When KAuO2 [Cmcm] (-0.75% biaxial strain in the (001) plane) is calculated with optB88-vdW, the atomic volume is 18.9 Å³ per atom. When unstrained KAuO2 (Pmmm) is measured, the volume is 15.75 Å³/atom (diffraction).